Computed values

* V2AlC (R3m): PBEsol θ_D from elastic constants 763.5 K [measured: V2AlC (P63/mmc): Debye temperature = 696 K (polycrystal, from elastic constants, ultrasonic speeds of sound)]
* monoclinic Fe1 O2 Se4 V1 Y2 (C2/m): SevenNet-0 (machine-learned potential) θ_D from elastic constants 312.0 K
* tetragonal As2 Bi2 Pd4 Zr3 (I-42m): PET-OMAD-S (machine-learned potential) θ_D from elastic constants 233.2 K
* monoclinic Bi2 Cs2 Ga2 O1 (C2/m): SevenNet-l3i5 (machine-learned potential) θ_D from elastic constants 121.3 K
* tetragonal Rh2 Ru1 Ta1 (P4/mmm): HSE06 θ_D from elastic constants 484.4 K
* rhombohedral ordered Cd0.8Zn0.2S0.8Se0.2 (R3m): PBEsol θ_D from elastic constants 227.9 K
* Ba2CuZn (R3m): PBEsol θ_D from elastic constants 117.6 K
* CdZn4S4Se (I-4m2): PBEsol θ_D from elastic constants 302.4 K
* orthorhombic ordered In0.25Ga0.75As0.5Sb0.5 (Amm2): PET-MAD-S 1.6 (machine-learned potential) θ_D from elastic constants 260.2 K
* monoclinic Br1 H4 I1 Na6 (C2/m): PBEsol θ_D from elastic constants 253.3 K
* CrAl2Ga2 (Fmmm): vdW-DF3-opt1 θ_D from elastic constants 493.4 K
* AgHg2InSe4 (Cm): PET-OMat-S (machine-learned potential) θ_D from elastic constants 154.3 K